Crystal & Symmetry & System & Theory & Remark & Result & measured \\
\hline
La$_{2}$GaSe & R$\bar{3}$m & - & DFT (PBEsol) & - & DOS within ~0.2 eV of E$_{F}$ 0.598 states/eV per atom; Voigt–Reuss–Hill shear modulus 27.58 GPa; E$_{VRH}$ 72.01 GPa; elastic stiffness coefficient c$_{11}$ 95.51 GPa; elastic stiffness coefficient c$_{12}$ 32.22 GPa; elastic stiffness coefficient c$_{13}$ 53.01 GPa & - \\
BaMg$_{2}$AgSi & I4mm & - & r2SCAN meta-GGA & - & ρ$_{0}$ × λ (∥ c) 19.33 10⁻¹⁶ Ω m² & - \\
MgY$_{2}$In & Fm$\bar{3}$m & - & DFT (PBEsol) & without LO-TO splitting & highest optical phonon frequency at Γ 223 1/cm & - \\
Ca$_{2}$Si (dicalcium silicide) & Fm$\bar{3}$m & - & r2SCAN meta-GGA & - & computed energy gap 0.78 eV & Ca2Si (Pnma): band gap 0.9 eV (298 K, from conductivity slope or optical absorption edge, not stated which) \\
Zr$_{6}$Ag$_{3}$AlIn$_{2}$ & Cmmm & - & r2SCAN meta-GGA & - & ρ 7.670 g/cm³; mean nearest-neighbor separation 3.018 Å; a-axis length 4.400 Å; cell parameter along the b axis 13.20 Å; length of lattice vector c 8.408 Å; Al–neighbour distance averaged over the 12 closest atoms 3.070 Å & - \\
TaNbRu & I4mm & - & HSE06 hybrid DFT & - & E$_{form}$ -0.38 eV per atom & - \\
Y$_{2}$CoGa$_{3}$ & Cm & - & DFT (PBEsol) & - & E$_{form}$ -0.61 eV per atom & - \\
Pd2Cu2InSn & I4mm & +0.8% biaxial strain in the (110) plane & DFT (PBEsol) & - & computed energy gap 0.00 eV & - \\
Sr$_{3}$CaSiGeO$_{8}$ & C2 & - & DFT (PBEsol) & - & E$_{form}$ -2.82 eV per atom & - \\
Mg5Pt3 & Cmmm & - & HSE06 hybrid DFT & doubtful: it relaxed to a cell whose proportions differ from the given one's by over 8% & DOS within ~0.2 eV of E$_{F}$ 0.240 states/eV per atom & - \\
hexagonal gallium(III) sulfide & - & (11$\bar{2}$0) biaxial strain, ε = +2% & r2SCAN meta-GGA & without LO-TO splitting & highest optical phonon frequency at Γ 404 1/cm & unstrained Ga2S3 (Cc): highest zone-centre phonon 411 cm⁻¹ (powder, infrared spectroscopy) \\
Al5Bi3Se3 & Pmm2 & - & DFT (PBEsol) & - & E$_{form}$ -0.25 eV per atom & - \\
CuSb2 & Pnnm & - & AM05 & - & DOS within ~0.4 eV of E$_{F}$ 0.465 states/eV per atom & - \\
Sr$_{2}$CuAgF$_{8}$ & Fmmm & - & SOGGA & - & net magnetization 0.00 μ_B/atom & - \\
Hf$_{2}$CoN & Cmcm & under uniaxial strain of -2.4% in the [010] direction & r2SCAN+rVV10 & - & DOS within ~0.2 eV of E$_{F}$ 0.611 states/eV per atom; energy relative to the unstrained structure 6.425 meV atom⁻¹; axial stress under uniaxial loading (tensile positive) -6.335 GPa & - \\
Ti$_{3}$W$_{5}$ & Pmm2 & - & r2SCAN+SOC & - & DOS within ~0.2 eV of E$_{F}$ 1.046 states/eV per atom & - \\
Cd$_{2}$Zn$_{3}$S$_{2}$Te$_{3}$ & R3m & under 1.5 GPa pressure & HSE06 hybrid DFT & - & minimum optical phonon frequency ω$_{min}$ at the Γ point (imaginary modes negative) 25.41 1/cm & - \\
Pr$_{2}$Ti$_{2}$O$_{5}$S$_{2}$ & I4/mmm & - & DFT (PBEsol) & - & atomic volume 15.1 Å³ per atom & - \\
Mg$_{2}$CdZnSe$_{4}$ & Cm & (001) biaxial strain, ε = -1.6% & r2SCAN meta-GGA & without LO-TO splitting & highest optical phonon frequency at Γ 308 1/cm & - \\
NaBC & P6$_{3}$/mmc & +3% biaxial strain parallel to (0001), zero out-of-plane strain & r2SCAN+D3(BJ)-ATM & - & computed minimum direct band gap 1.593 eV & - \\
GaAl$_{2}$N$_{3}$ & Immm & under uniaxial strain of -0.8% in the [010] direction & r2SCAN meta-GGA & - & a-axis length 2.907 Å; cell parameter along the b axis 4.069 Å; length of lattice vector c 8.727 Å; ρ 5.331 g/cm³; mean nearest-neighbor separation 2.022 Å; shortest Al nearest-neighbour distance 2.016 Å & - \\
TaWMo3 & I4mm & - & EAM (force field) & - & Voigt–Reuss–Hill shear modulus 114.4 GPa; E$_{VRH}$ 299.9 GPa; elastic stiffness coefficient c$_{11}$ 414.6 GPa; elastic stiffness coefficient c$_{12}$ 188.8 GPa; elastic stiffness coefficient c$_{13}$ 188.5 GPa; elastic stiffness coefficient c$_{33}$ 416.5 GPa & - \\
ZrTi$_{2}$Ni$_{3}$Si$_{3}$ & P3m1 & (0001) biaxial strain, ε = -1.5% & LC-ωPBE & - & computed minimum direct band gap 5.716 eV & - \\
Zr$_{2}$N$_{2}$O & C2/m & - & r2SCAN+D3(BJ) & - & E$_{form}$ -2.35 eV per atom & - \\